Calculated properties

Within DFT-PBE, rhombohedral Sb in R-3m (+1.2% biaxial strain in the (0001) plane) is found to have an atomic volume of 32 Å³ per atom. As measured, unstrained Sb (R-3m) has a volume of 30.21 Å³/atom (299 K, diffraction).

Within DFT (r2SCAN), orthorhombic NiCo<sub>5</sub>HfGe<sub>6</sub> in Cmm2, orthorhombic (5 GPa) is found to have an atomic volume of 13 Å³ per atom.

RuPtNiSi₆ (ruthenium platinum nickel silicide) in P3m1, trigonal was studied in DFT (LDA), where its atomic volume equals 14 Å³ per atom.

Within DFT-PBE, fcc Co is found to have an atomic volume of 11 Å³ per atom. Experiment gives it a volume of 11.13 Å³/atom (diffraction).

tetragonal CdF<sub>2</sub> in P4<sub>2</sub>/mnm, tetragonal was studied in DFT-PBE, where its atomic volume equals 16 Å³ per atom. As measured, CdF2 (Fm-3m) has a volume of 13.03 Å³/atom (diffraction).

monoclinic Hg<sub>2</sub>Zn<sub>2</sub>Se<sub>3</sub>Te in Pm, monoclinic (+2.4% uniaxial deformation along [100]) was studied in PET-OMAD-S (machine-learned potential), where its atomic volume equals 27 Å³ per atom.

Within PET-OMat-S (machine-learned potential), hexagonal ordered Sc<sub>0.5</sub>In<sub>0.5</sub>N in P-6m2, hexagonal (+3.6% uniaxial deformation along [0001]) is found to have an atomic volume of 15 Å³ per atom.

La4O4SSe in P2/m (+3.6% biaxial strain in the (001) plane) was studied in DFT-PBE, where its atomic volume equals 21 Å³ per atom.

cristobalite-type BAsO<sub>4</sub> (under biaxial strain of +3% in the (001) plane) was studied in DFT-PBEsol, where its atomic volume equals 12 Å³ per atom. As measured, unstrained BAsO4 (I-4) has a volume of 11.26 Å³/atom (diffraction).

monoclinic NiMnFe<sub>2</sub> in P2/m, monoclinic was studied in MACE-MPA-0 (machine-learned potential) (remark: not the ground state), where its atomic volume equals 11 Å³ per atom.

Within MACE-MPA-0 (machine-learned potential), trigonal Hg<sub>4</sub>SSe<sub>2</sub>Te in P3m1, trigonal is found to have an atomic volume of 32 Å³ per atom.

trigonal B<sub>2</sub>NSb in P3m1, trigonal was studied in DFT-PBEsol, where its atomic volume equals 12 Å³ per atom.